{"compound": "SnSi4C5", "space_group": "R3m, #160", "system": "+4.5% equibiaxial strain in (0001)", "method": "PBE", "lattice strain Δd/d_0 of the (0001) planes [%]": -0.957}
{"compound": "Ge2ScSbTe5", "space_group": "R3m, #160", "method": "r²SCAN+rVV10", "remark": "doubtful", "density of states within about 0.2 eV of the Fermi energy [states/eV per atom]": 0.133}
{"compound": "Au2InGaO4", "space_group": "C2/m, #12", "system": "-1% axial strain in the [001] direction", "method": "r²SCAN", "strain-induced change in total energy [meV per atom]": 0.718, "longitudinal stress in uniaxial tension (+) or compression (−) [GPa]": -1.726}
{"compound": "MgO2", "space_group": "Pa-3", "system": "+0.5% biaxial strain in the (110) plane", "experiment": "MgO2 (Pa-3): optical gap = 4.41 eV (nanostructure, UV-Vis absorption)", "method": "HSE06@PBE", "theoretical min. direct gap [eV]": 6.656}
{"compound": "InGa3Te4", "space_group": "P3m1, #156", "system": "-1% axial strain in the [1-100] direction", "method": "PBE0@PBE", "theoretical energy gap [eV]": 1.30}
{"compound": "monoclinic Ag2CO3", "system": "-1.6% axial strain in the [010] direction", "method": "r²SCAN", "electron effective mass m* [m_e]": 0.75}
{"compound": "NiAgCu2", "space_group": "R-3m, #166", "method": "MACE-MPA-0 (machine-learned potential)", "lowest zone-centre optic mode frequency (negative when imaginary) [cm^-1]": 62.13}
{"compound": "ZnMn3O7", "space_group": "R-3, #148", "system": "+1% equibiaxial strain in (0001)", "method": "PBEsol", "lattice strain Δd/d_0 of the (0001) planes [%]": -0.988}